DFT results

We ran CHGNet 0.3.0 (machine-learned potential) on B2 AlNi (space group Pm-3m) and found that its mean atomic volume is 12 Å3/atom. In the lab, AlNi (Pm-3m) shows a volume of 11.96 Å³/atom (diffraction). When Zr4GeSb7 (space group Pm) (+0.8% (001) biaxial strain) is calculated with PET-MAD-S 1.6 (machine-learned potential), the mean atomic volume is 24 Å3/atom. When TiHgNSb (space group P3m1) (2 GPa) is calculated with CHGNet 0.3.0 (machine-learned potential), the mean atomic volume is 23 Å3/atom. We ran Stillinger-Weber (force field) on Zn3Cd3Se2Te4 (space group P3m1) and found that its mean atomic volume is 29 Å3/atom. When SnSiC2 (space group P63mc) (-0.75% uniaxial deformation along [11-20]) is calculated with PBEsol, the mean atomic volume is 13 Å3/atom. We ran PBE on ScLiN2O7 (space group C2) and found that its mean atomic volume is 10 Å3/atom. When SnHf2Ba3O9 (space group P4/mmm) (4 GPa) is calculated with SevenNet-l3i5 (machine-learned potential), the mean atomic volume is 14 Å3/atom. When ZrHfCN (space group R3m) (-0.8% (0001) biaxial strain) is calculated with MACE-MPA-0 (machine-learned potential), the mean atomic volume is 12 Å3/atom. When Co3Fe (space group Pmmm) is calculated with EAM (force field), the mean atomic volume is 11 Å3/atom. We ran LDA on Fe3VN (space group P4/mmm) (-1.5% (110) biaxial strain) (remark: doubtful) and found that its mean atomic volume is 10 Å3/atom. We ran PBE on GaInNAs (space group Pmm2) and found that its mean atomic volume is 19 Å3/atom. When chalcopyrite CdGeAs2 (space group I-42d) (+0.75% biaxial strain in the (001) plane) is calculated with PBEsol, the mean atomic volume is 25 Å3/atom.